Computed values

PBE+D3 run on α-CuInSe2 (1 1 0), 8.3 Å film finished: ionization energy = 4.80 eV; vs expt.: CuInSe2 (I-42d): ionisation energy = 5.65 eV (single crystal, (011) face, photoelectron spectroscopy)
PBE0@PBE run on GeS, two-dimensional crystal finished: ionization energy = 5.94 eV
optB88-vdW run on ZrNI (space group R-3m), sheet, 2 layers finished: ionization energy = 5.45 eV
r2SCAN meta-GGA run on AlCl3, two-dimensional crystal finished: ionization energy = 8.34 eV
DFT-LDA run on ordered AlP0.2As0.8 (1 0 0) (space group I-4m2), 6.0 Å film finished: ionization energy = 5.44 eV
GGA-PBE run on Ca3CdO4 (1 1 0) (space group P4/mmm), 11.9 Å film finished: ionization energy = 3.77 eV
HSEsol run on CrCl3, sheet finished: ionization energy = 8.40 eV
PBE+D3(BJ) run on SiS2 (space group P21/c), two-dimensional crystal, 1 layer finished: ionization energy = 6.47 eV